Simulation summary

| Formula | Symmetry | Theory | Volume [Å³/atom] | experimental value |
|---|---|---|---|---|
| rutile titanium(IV) oxide | P42/mnm, tetragonal | WC | 10 | volume = 10.41 Å³/atom (diffraction) |